Compound, Space group, System, Method, Remark, Average volume per atom [Å3/atom], experimental value
tetragonal Na2CaOF2, #123, -, revPBE+D3(BJ), -, 17.0, -
rhombohedral ordered In0.8Al0.2P0.6As0.4, #160, -0.8% biaxial strain parallel to (0001), DFT (PBE), -, 26.1, -
ZrTiN2, R-3m, -, revPBE, -, 11.1, -
orthorhombic TiNbSi4, #22, -, PET-OMat-S (machine-learned potential), -, 14.5, -
Mg2AsI, R3m, -, r2SCAN+D3(BJ), -, 31.1, -
HCrO2, Cmcm, -, DFT (LDA), -, 8.1, HCrO2 (Pmn21): volume 7.82 Å³/atom (diffraction)
Sn2PtS4Se2, P-3m1, -, DFT (LDA), -, 20.7, -
rhombohedral Ga7PAs5Sb, #160, -, DFT (LDA), -, 22.6, -
cubic perovskite PbSnO3, #221, under 4 GPa, SCAN, -, 13.2, PbSnO3 (Fd-3m) at ambient pressure: volume 15.39 Å³/atom (diffraction)
Fe13Ni3, P4/mmm, -, DFT (PBE), -, 11.6, -
tetragonal SiO2, #92, under 5 GPa, PET-OMAD-S+D3(BJ) (machine-learned potential), -, 11.2, "SiO2 (P41212) at ambient pressure: volume 14.36 Å³/atom (301 K, diffraction)"
hexagonal ordered W0.75Mo0.25S2, #187, -, GFN1-xTB (tight binding), doubtful: it relaxed to a cell whose proportions differ from the given one's by over 8%, 17.1, -
tetragonal Ba2MnVSb4, #119, -, MACE-MPA-0 (machine-learned potential), not the ground state, 30.6, -
trigonal HgS, #152, under 2 GPa, optB88-vdW, -, 21.3, HgS (P3221) at ambient pressure: volume 23.55 Å³/atom (diffraction)
1T-HfS2, #164, -, DFT (LDA), -, 20.5, -
trigonal Te, #152, -, PBE+D2, -, 32.3, volume 33.99 Å³/atom (diffraction)